{"compound": "VRuCoAl", "space_group": "P4mm, No. 99", "system": "fixed VRuCoGa cell", "method": "r²SCAN", "polycrystalline longitudinal sound velocity [km s⁻¹]": 6.860, "speed of sound (shear waves, polycrystal) [km s⁻¹]": 3.915, "Debye temperature from elastic constants [K]": 555.4}
{"compound": "HfFe4Co", "space_group": "F-43m", "method": "PET-OMat-S (machine-learned potential)", "polycrystalline longitudinal sound velocity [km s⁻¹]": 4.959, "speed of sound (shear waves, polycrystal) [km s⁻¹]": 2.584, "Debye temperature from elastic constants [K]": 368.1}
{"compound": "Ti3SiC", "space_group": "Pm-3m, No. 221", "method": "SevenNet-l3i5 (machine-learned potential)", "polycrystalline longitudinal sound velocity [km s⁻¹]": 7.629, "speed of sound (shear waves, polycrystal) [km s⁻¹]": 4.090, "Debye temperature from elastic constants [K]": 564.5}
{"compound": "CsBi2", "space_group": "Fd-3m", "method": "MACE-MPA-0 (machine-learned potential)", "polycrystalline longitudinal sound velocity [km s⁻¹]": 2.469, "speed of sound (shear waves, polycrystal) [km s⁻¹]": 1.231, "Debye temperature from elastic constants [K]": 121.1, "experiment": "Debye temperature 123 K (single crystal, calorimetric, low-temperature specific heat)"}
{"compound": "Cu7Cd", "space_group": "Fm-3m", "system": "on the lattice of Cu7In", "method": "GFN1-xTB (tight binding)", "polycrystalline longitudinal sound velocity [km s⁻¹]": 3.139, "speed of sound (shear waves, polycrystal) [km s⁻¹]": 1.278, "Debye temperature from elastic constants [K]": 175.3}
{"compound": "Ti6Al2O", "space_group": "Fm-3m, No. 225", "method": "SevenNet-0 (machine-learned potential)", "polycrystalline longitudinal sound velocity [km s⁻¹]": 6.738, "speed of sound (shear waves, polycrystal) [km s⁻¹]": 2.754, "Debye temperature from elastic constants [K]": 376.1}
{"compound": "Cr7Ga3", "space_group": "C2/m", "method": "GGA-PBEsol", "remark": "doubtful", "polycrystalline longitudinal sound velocity [km s⁻¹]": 5.809, "speed of sound (shear waves, polycrystal) [km s⁻¹]": 3.258, "Debye temperature from elastic constants [K]": 465.7}
{"compound": "Mo3IrN", "space_group": "Pm-3m", "method": "PET-OMat-S (machine-learned potential)", "polycrystalline longitudinal sound velocity [km s⁻¹]": 6.274, "speed of sound (shear waves, polycrystal) [km s⁻¹]": 3.358, "Debye temperature from elastic constants [K]": 468.2}
{"compound": "Gd6As2P3Te", "space_group": "C2/m, No. 12", "method": "r²SCAN", "polycrystalline longitudinal sound velocity [km s⁻¹]": 4.604, "speed of sound (shear waves, polycrystal) [km s⁻¹]": 2.754, "Debye temperature from elastic constants [K]": 309.2}
{"compound": "BaTiSe3", "space_group": "Pm-3m", "method": "MACE-MPA-0 (machine-learned potential)", "polycrystalline longitudinal sound velocity [km s⁻¹]": 3.822, "speed of sound (shear waves, polycrystal) [km s⁻¹]": 1.976, "Debye temperature from elastic constants [K]": 222.6}
{"compound": "TiRu7", "space_group": "Fm-3m, No. 225", "method": "PET-OMat-S (machine-learned potential)", "polycrystalline longitudinal sound velocity [km s⁻¹]": 6.186, "speed of sound (shear waves, polycrystal) [km s⁻¹]": 3.358, "Debye temperature from elastic constants [K]": 462.7}
{"compound": "MgCdScN", "space_group": "R3m, No. 160", "method": "GGA-PBEsol", "polycrystalline longitudinal sound velocity [km s⁻¹]": 4.807, "speed of sound (shear waves, polycrystal) [km s⁻¹]": 2.455, "Debye temperature from elastic constants [K]": 319.1}